Computed values

compound	symmetry	method	remark	result	experimental value
Sr	Fm3̄m	LDA	-	magnetic moment 0.00 Bohr magnetons per atom	-
beryllium aluminum oxide BeAl₆O₁₀	P2₁/c	HSE	-	a-axis lattice constant 8.912 Å; lattice parameter b 13.804 Å; c-axis lattice parameter 9.542 Å; angle β between lattice vectors a and c 90.03 deg	-
CaB4O7	P21/c	B3LYP	-	volume 10.2 Å^3/atom	-
neodymium iron oxide NdFeO₃	Pnma	LAK	4f moments left out	spin contribution to the Fe magnetic moment 3.90 μ_B	ordered moment = 4.6 μB (orthorhombic perovskite, for Fe, neutron diffraction)
kieserite-type FeSO₄·H₂O	-	BLYP	-	isotropic shear modulus 22.6 GPa; orientation-averaged Young's modulus 57.4 GPa; ν_iso 0.269; elastic stiffness coefficient c11 95.8 GPa; elastic stiffness coefficient c12 47.9 GPa; elastic stiffness coefficient c13 22.7 GPa	-
β-GaS	P63/mmc	r²SCAN	-	a-axis lattice constant 3.595 Å; c-axis lattice parameter 16.193 Å	a = 3.57, c = 15.4 Å (hexagonal)
L12 CrPt₃	-	GGA-PBE	-	ΔH_f -0.25 eV/atom	-
B2 GdRh	-	r2SCAN+D3	-	ΔH_f -0.79 eV/atom	formation enthalpy = -140 kJ/mol, or -0.75 eV/atom (298 K, high temperature calorimetry)
chalcopyrite ZnGeP2	I-42d	vdW-DF3-opt2	-	B_0 78 GPa	bulk modulus = 79 GPa (energy-dispersive x-ray diffraction in a diamond anvil cell)
KIO₄	I4₁/a	GGA-PBEsol	-	ε_inf 2.84	-
monoclinic CsH₂PO₄	P2₁/m	RPBE	-	a-axis lattice constant 5.094 Å; lattice parameter b 6.706 Å; c-axis lattice parameter 8.340 Å; angle β between lattice vectors a and c 109.01 deg	a = 7.912, b = 6.383, c = 4.88 Å (X-ray diffraction, on the paper's own axes)
FeSb₂O₄	P4₂/mbc	PBE+U	the highest polar mode's	zone-center TO phonon frequency 651 cm⁻¹	-